Calculated properties

- orthorhombic Ag2CdSiSe4 in Ama2: PBE volume 27.3 Å³ per atom
- hexagonal NaNi3B in P6/mmm: PBE volume 11.6 Å³ per atom
- monoclinic TiV3O8 in P2/m: PBEsol volume 9.8 Å³ per atom
- NaY2FeO6 in R-3: PET-OMat-S (machine-learned potential) volume 12.3 Å³ per atom
- tetragonal InGa6AlN8 in P-42m, biaxially strained by +1.2% in the (001) plane: MACE-MPA-0+D3(BJ) (machine-learned potential) volume 11.9 Å³ per atom
- Ca4ZnO5 in I4/mmm, +1.5% uniaxial strain along [001]: PBE volume 13.6 Å³ per atom
- rhombohedral SrAl2ZrO6 in R32, at a pressure of 4 GPa: PET-OMAD-S (machine-learned potential) volume 10.0 Å³ per atom
- trigonal Ge2Sc2Te5 in P-3m1, +3% strain applied along the [1-100] axis: rVV10 volume 30.2 Å³ per atom
- trigonal CdZnSe2 in P3m1: PBEsol volume 25.3 Å³ per atom
- SnSiO4 in Pmn21: rigid-ion Morse (force field) volume 10.1 Å³ per atom
- trigonal Ga2InN3 in P-3m1: PET-OMat-S (machine-learned potential) volume 10.9 Å³ per atom
- trigonal tellurium, biaxially strained by +2% in the (0001) plane: PBE volume 36.0 Å³ per atom [experimental value: unstrained Te (P3121): volume = 33.99 Å³/atom (diffraction)]
- trigonal AlIn5N6 in P31m: SevenNet-l3i5 (machine-learned potential) volume 15.1 Å³ per atom
- orthorhombic MoReMnB2 in Pnnm: PBE volume 10.5 Å³ per atom
- monoclinic AgCu4 in C2/m: MACE-MPA-0 (machine-learned potential) volume 13.3 Å³ per atom
- Cr2As in P4/nmm, -2% biaxial strain in the (001) plane: LDA volume 12.0 Å³ per atom [experimental value: unstrained Cr2As (P4/nmm): volume = 13.64 Å³/atom (diffraction)]
- trigonal HfSi3C4 in P3m1, at a pressure of 15 GPa: PET-OMAD-S (machine-learned potential) volume 10.9 Å³ per atom
- trigonal Pt7Ge2Si2 in P3m1: r2SCAN volume 16.3 Å³ per atom
- cubic RbSrLaTeO6 in F-43m, at a pressure of 1.5 GPa: PBE volume 15.8 Å³ per atom
- SnGe7 in P-43m: PBE volume 25.4 Å³ per atom
- monoclinic GeSi7 in C2/m, biaxially strained by +0.75% in the (010) plane: MACE-MPA-0 (machine-learned potential) volume 21.0 Å³ per atom
- chalcopyrite AgGaSe2 in I-42d, -0.8% uniaxial strain along [100]: PET-OMat-S (machine-learned potential) volume 25.8 Å³ per atom [experimental value: unstrained AgGaSe2 (I-42d): volume = 24.26 Å³/atom (diffraction)]
- monoclinic TiMo2SnS8 in C2/m, biaxially strained by -0.8% in the (001) plane: PBE volume 20.6 Å³ per atom
- orthorhombic WRuO4 in Cmmm, at a pressure of 8 GPa: RPBE volume 10.9 Å³ per atom